[r2SCAN] TiWIr6 (P-6m2): formation energy from the elements = -0.60 eV atom⁻¹
[HSE06] WRu2Ga (P4/mmm) (remark: doubtful: it includes the strain energy of another functional's geometry): formation energy from the elements = -0.30 eV atom⁻¹
[r2SCAN+D3(BJ)] TaFeTe₂ (P3m1), spins up-up-down: largest atomic spin magnetic moment = 1.568 Bohr magnetons
[WC] TaNi₂ (Cmmm): density of states N(E) averaged over approximately EF ± 0.2 eV = 1.193 states/eV per atom
[rev-vdW-DF2] Se₃Te₂ (Cc), +2.4% biaxial strain in the (001) plane: lattice parameter along the a axis = 8.954 angstrom, b lattice parameter = 14.04 angstrom, c lattice constant = 6.563 angstrom, crystallographic density Dx = 4.536 g/cm3, average nearest-neighbor distance = 2.519 angstrom, distance from selenium to the closest atom in its first coordination shell = 2.450 angstrom
[r2SCAN] Fe₂Cr₃O₁₂ (P2₁/c), on the lattice of Fe2Se3O12: net spin moment = 0.59 Bohr magnetons per atom
[r2SCAN] W₂CoAg (Pmm2), at 4 GPa: lattice parameter along the a axis = 2.687 angstrom, b lattice parameter = 4.390 angstrom, c lattice constant = 4.869 angstrom, crystallographic density Dx = 15.45 g/cm3, average nearest-neighbor distance = 2.672 angstrom, distance from silver to the closest atom in its first coordination shell = 2.666 angstrom
[r2SCAN] Ni₂Ge₃Si (Aem2), at 4.5 GPa: atomic volume = 13.9 Å³ per atom
[HSE06] Fe4Pt4Ni (I4/mmm), at 16 GPa: net spin moment = 1.71 Bohr magnetons per atom
[PET-OMat-S+D3(BJ) (machine-learned potential)] AlBrI₂ (P1̄), at 8 GPa: atomic volume = 26.4 Å³ per atom
[PBEsol] Sr₂PbH₈ (C2/m): formation energy from the elements = 0.00 eV atom⁻¹
[HSE06+D3] C₁₆H₁₀ZnN₄O₂ (P1̄): calculated smallest valence-to-conduction band gap at the same k-point = 3.508 eV
[PBEsol] Ga₃AsTe₃ (R3m), at 6 GPa: calculated band gap = 0.00 eV
[r2SCAN+rVV10] CTe₂ (Cmce): strong-absorption edge at α = 10 × 10⁴ cm⁻¹ = 1.309 eV, R(589 nm) = 41.28 %, n(589 nm) = 3.067, imaginary part of the refractive index at 589 nm = 2.086, n(193 nm) = 2.081, imaginary part of the refractive index at 193 nm = 0.812
[PBEsol] Ta₂MnPd₉ (I4/mmm), I4/mmm order with 67% unlike pairs (remark: not the ground state): formation energy from the elements = -0.41 eV atom⁻¹
[r2SCAN] InMnVF6 (P312), -3.6% uniaxial strain along [11-20], other dimensions held: calculated band gap = 0.73 eV
[rVV10] NaCl-type LaN: atomic volume = 19.1 Å³ per atom [measured: volume = 18.30 Å³/atom (diffraction)]
[r2SCAN] MgInCoCl₆ (P312): crystallographic density Dx = 3.034 g/cm3, average nearest-neighbor distance = 2.384 angstrom, lattice parameter along the a axis = 6.196 angstrom, c lattice constant = 6.763 angstrom, mean Co-site bond distance (CN = 6) = 2.272 angstrom
[optB88-vdW] Pd₅SnGe (P4/mmm): density of states N(E) averaged over approximately EF ± 0.2 eV = 0.176 states/eV per atom
[PBEsol+D3(BJ)] C₄H₈N₂S₂ (C2/c), at 4 GPa: me* = 1.71 mₑ
[MACE-MPA-0 (machine-learned potential)] Ti2V2CN3 (Cmmm) (remark: without LO-TO splitting): top zone-centre optical mode = 627 cm^-1
[PBEsol] PbGe₆S₂Se₅ (C2/m): atomic volume = 21.8 Å³ per atom
[PBEsol] TaRh₂Al (P4/mmm), -1% uniaxial strain along [110]: atomic volume = 14.2 Å³ per atom
[HSE12] Lu₃CP (Cmcm): calculated band gap = 0.00 eV
[HSE06] L12 TiIr₃, at 8 GPa: density of states N(E) averaged over approximately EF ± 0.2 eV = 0.474 states/eV per atom, avg. Fermi velocity vF = 5.878 10⁵ m/s
[PBEsol] YSc₂Ge₄ (Immm) (remark: without LO-TO splitting): top zone-centre optical mode = 270 cm^-1
[HSE06] Ag₂HgSnS₂Se₂ (P1), P1 order with 67% unlike pairs: calculated band gap = 0.61 eV
[HISS] CsUF₆ (R3̄): bulk modulus B0 = 8 GPa
[r2SCAN] Sc₂RuPd (Fm3̄m): formation energy from the elements = -0.82 eV atom⁻¹
[PBEsol] La₆GdSe₈ (Fm3̄m): atomic volume = 28.7 Å³ per atom
[optB86b-vdW] TiCoNiAl (P4₂22) (remark: doubtful: it includes the strain energy of another functional's geometry): formation energy from the elements = -0.53 eV atom⁻¹
[LDA] Pt₃PdNi₄ (P4mm): density of states N(E) averaged over approximately EF ± 0.2 eV = 1.667 states/eV per atom, spin polarisation in the vicinity of the Fermi level = -36.02 %, largest atomic spin magnetic moment = 0.715 Bohr magnetons, E_MCA (positive: easy axis, negative: easy plane) = 0.439 meV/atom, MAE per unit volume (positive for easy-axis anisotropy) = 5.668 MJ/m³, orbital magnetic moment μL of the most magnetic species = 0.022 Bohr magnetons